Computed values

## monoclinic ZnMg2P2 in P2_1/c
HSEsol results
energy of formation: -0.6 eV/atom

## orthorhombic Au2LiCl3 in C222_1
HSE06 hybrid DFT results
volume: 27 Å³/atom

## monoclinic RuNd2LiO6 in P2_1/c
r2SCAN meta-GGA results
remark: 4f moments left out
largest atomic moment: 1.56 μB
magnetisation: 0.00 T
lead of parallel spins over the best other order: -16 meV per magnetic atom

## orthorhombic Al2Sc5Si in Cmcm
GGA-PBE results
net moment: 0.0 μB/atom

## TlNO3 in Pnma
HSE06 hybrid DFT results
computed least direct gap: 4.88 eV

## wulfenite (lead molybdate)
r2SCAN meta-GGA results
volume: 15 Å³/atom
measured: volume 14.88 Å³/atom (diffraction)

## trigonal ordered Sn2GeSb0.5As1.5 in P3m1
r2SCAN meta-GGA results
density: 5.38 g/cm³
energy above competing phases: 39 meV/atom
cohesive energy: 3.20 eV/atom
states at Fermi level: 0.027 per eV per atom

## WCoP in P-62m
GGA-PBE results
net moment: 0.0 μB/atom

## beta-K2Te2 in P63/mmc
r2SCAN+rVV10 results
computed least direct gap: 0.94 eV

## orthorhombic HfO2 (hafnia) in Pnma
HSE06 hybrid DFT results
computed band gap: 5.5 eV
measured: HfO2 (monoclinic, P21/c): band gap 5.8 eV

## tetragonal CrRb2Cl4F2 in I4/mmm
r2SCAN+rVV10 results
volume: 24 Å³/atom

## rhombohedral Mn3CoLi2O8 in R3m
r2SCAN meta-GGA results
density: 4.54 g/cm³
energy above competing phases: 23 meV/atom
cohesive energy: 4.89 eV/atom

## trigonal PtBaTeO6 in P312
GGA-PBE results
net moment: 0.0 μB/atom

## monoclinic SnTi2O6 in P2_1/c
r2SCAN meta-GGA results
volume: 11 Å³/atom

## monoclinic AgF2 (silver(II) fluoride) in C2/c
r2SCAN meta-GGA results
energy of formation: -1.3 eV/atom
measured: AgF2 (Pbca): formation enthalpy -87.3 kcal/mol (298 K)

## defect chalcopyrite zinc indium selenide
r2SCAN meta-GGA results
density: 5.27 g/cm³
energy above competing phases: -20 meV/atom
cohesive energy: 3.10 eV/atom
measured: density 5.44 g/cm³ (defect chalcopyrite)

## rhombohedral CoMgSr3O6 in R-3c
r2SCAN+U results
net moment: 0.0 μB/atom

## cubic Rh3RuFe4 in Im-3m
r2SCAN meta-GGA results
density: 9.79 g/cm³
cohesive energy: 5.34 eV/atom
states at Fermi level: 0.39 per eV per atom

## Ag2ZrSe3 in P31m
r2SCAN meta-GGA results
volume: 24 Å³/atom

## monoclinic Bi3Tm2Tl5Te10 in C2/m
HSE06 hybrid DFT results
remark: 4f levels left out
computed least direct gap: 1.24 eV

## monoclinic Na3Fe2P3O12 in C2/c
r2SCAN meta-GGA results
largest atomic moment: 3.91 μB
magnetisation: 0.00 T
lead of parallel spins over the best other order: -28 meV per magnetic atom

## Tl2PbZrS4 in C2/c
r2SCAN+rVV10 results
net moment: 0.0 μB/atom

## orthorhombic LiPN2 in Pna2_1
r2SCAN meta-GGA results
bulk modulus: 142 GPa

## monoclinic Ni9O8F2 in C2/m
r2SCAN+U results
computed least direct gap: 3.29 eV